[GGA-PBEsol] IrHfLiGe (F-43m): enthalpy of formation = -0.76 eV per atom
[r²SCAN] NaCO3 (R-3c): enthalpy of formation = -1.41 eV per atom
[AM05] Ti3AsN (P63/mmc) (remark: doubtful: it includes the strain energy of another functional's geometry): enthalpy of formation = -0.99 eV per atom
[DFT-LDA] Sn2Ca6NF (Fm-3m): enthalpy of formation = -1.60 eV per atom
[PET-OMAD-S (machine-learned potential)] Cu2ZnSnSe2Te2 (Fmm2): enthalpy of formation = -0.25 eV per atom
[WC] Zr2Zn3Ge (Pmm2): enthalpy of formation = -0.49 eV per atom
[RPA@r2SCAN] CuV (P4/mmm): enthalpy of formation = 0.15 eV per atom
[WC] CaCdSn2P4 (I-4) (remark: doubtful: it includes the strain energy of another functional's geometry): enthalpy of formation = -0.25 eV per atom
[MACE-MPA-0 (machine-learned potential)] WTaN (P31m): enthalpy of formation = -0.53 eV per atom
[PET-OMat-S (machine-learned potential)] AuNi4 (C2/m): enthalpy of formation = 0.16 eV per atom
[GGA-PBEsol] IrPdGeSi (Cmmm): enthalpy of formation = -0.33 eV per atom
[SCAN] Nb2PtS4Se2 (P3m1) (remark: doubtful: it includes the strain energy of another functional's geometry): enthalpy of formation = -0.91 eV per atom
[DFT-LDA] Sr4AgLi3As4 (I-42m): enthalpy of formation = -1.07 eV per atom
[DFT-LDA] KNa2LaI6 (R3) (remark: doubtful: it includes the strain energy of another functional's geometry): enthalpy of formation = -1.66 eV per atom
[AM05] AgRh2MgB (P4/mmm): enthalpy of formation = -0.23 eV per atom
[HSE] Zn4W2Ti5Zr (I4/mmm): enthalpy of formation = -0.15 eV per atom
[HSE] HgMgTe2 (Amm2): enthalpy of formation = -0.59 eV per atom
[RPA@r2SCAN] SrNa2SiO4 (I-42m): enthalpy of formation = -2.73 eV per atom
[GGA-PBEsol] NbAgCo4 (F-43m): enthalpy of formation = -0.02 eV per atom
[HSE] Ni5Zr (Cmmm): enthalpy of formation = -0.17 eV per atom; vs experimental value: Ni5Zr (F-43m): formation enthalpy = -209.9 kJ/mol (powder, calorimetry)
[GGA-PBEsol] MnPtO4 (I41md): enthalpy of formation = -1.15 eV per atom
[GGA-PBEsol] NiMgSi (P4/nmm): enthalpy of formation = -0.43 eV per atom
[r2SCAN+rVV10] RaLi4Sb2 (R-3m): enthalpy of formation = -0.88 eV per atom
[HSE] indium niobate (F-43m): enthalpy of formation = -2.24 eV per atom
[SevenNet-0 (machine-learned potential)] ZnAuTi4C2 (P-6m2): enthalpy of formation = -0.70 eV per atom
[GGA-PBEsol] NiCu2SiO4 (P2/m): enthalpy of formation = -1.34 eV per atom
[rev-vdW-DF2] ZnAu2AsS4 (I-42m) (remark: doubtful: it includes the strain energy of another functional's geometry): enthalpy of formation = -0.11 eV per atom
[r2SCAN+rVV10] GaAl2BAs4 (Pmm2): enthalpy of formation = -0.32 eV per atom
[r²SCAN] AlHf2N (Immm): enthalpy of formation = -0.78 eV per atom
[DFT-LDA] strontium gallate (Fd-3m) (remark: doubtful: it includes the strain energy of another functional's geometry): enthalpy of formation = -2.36 eV per atom
[GGA-PBEsol] Ti8Fe2ZnCd (I4/mmm): enthalpy of formation = -0.20 eV per atom
[HSE] In2Cu4TiZr (P4/mmm): enthalpy of formation = -0.22 eV per atom